Simulation summary

When unstrained SrZrSi2O7 (P21/c) is measured, the volume is 13.28 Å³/atom (295 K, diffraction). SrZrSi2O7 in C2 (-1% biaxial strain in the (001) plane) was studied in GGA-PBEsol, where its V/N equals 12.7 Å³ per atom.
HfMg5 in P2/m was studied in SCAN+rVV10, where its V/N equals 21.6 Å³ per atom.
Within GGA-PBEsol, InSeS in P21/c is found to have a V/N of 25.6 Å³ per atom.
AlBiO3 in C2/m was studied in MS1, where its V/N equals 12.3 Å³ per atom.
PoTe3Se8 in P2/m was studied in rVV10, where its V/N equals 29.0 Å³ per atom.
As measured, Fe3Pt (Pm-3m) has a volume of 12.97 Å³/atom (diffraction). Within r²SCAN, L12-ordered Fe3Pt is found to have a V/N of 13.1 Å³ per atom.
Within HSE06+D3(BJ), Mo3S3Se2Te in Cm is found to have a V/N of 18.5 Å³ per atom.
Within GGA-PBEsol, Al7As5Sb2 in I-4m2 is found to have a V/N of 24.5 Å³ per atom.